{"formula": "SnGe3", "sg": "R3m", "xc": "GFN1-xTB (tight binding)", "volume per atom [Å³/atom]": 26.3}
{"formula": "LaPdSn", "sg": "P6_3/mmc", "xc": "PET-MAD-S 1.6 (machine-learned potential)", "remark": "doubtful: it relaxed to a cell whose proportions differ from the given one's by over 8%", "volume per atom [Å³/atom]": 25.6}
{"formula": "MgO", "sg": "Cmc21", "xc": "PET-OMAD-S (machine-learned potential)", "volume per atom [Å³/atom]": 11.9, "expt.": "MgO (Fm-3m): volume 9.34 Å³/atom (296 K, diffraction)"}
{"formula": "ScRu2P2", "sg": "I4/mmm", "xc": "optB88-vdW", "volume per atom [Å³/atom]": 15.1}
{"formula": "WO3", "sg": "Pbcm", "case": "uniaxial [100] strain of +0.75%", "xc": "DFT-PBEsol", "volume per atom [Å³/atom]": 14.0, "expt.": "unstrained WO3 (P21/c): volume 13.24 Å³/atom (diffraction)"}
{"formula": "Mg3SSe2", "sg": "Immm", "case": "-1% biaxial strain in the (001) plane", "xc": "DFT-r2SCAN", "volume per atom [Å³/atom]": 19.1}
{"formula": "BaRh3B2", "sg": "P6/mmm", "case": "under biaxial strain of +2% in the (0001) plane", "xc": "r2SCAN+SOC", "volume per atom [Å³/atom]": 14.5}
{"formula": "Ba6ZrSe6S2", "sg": "I4/mmm", "xc": "DFT-PBEsol", "volume per atom [Å³/atom]": 34.6}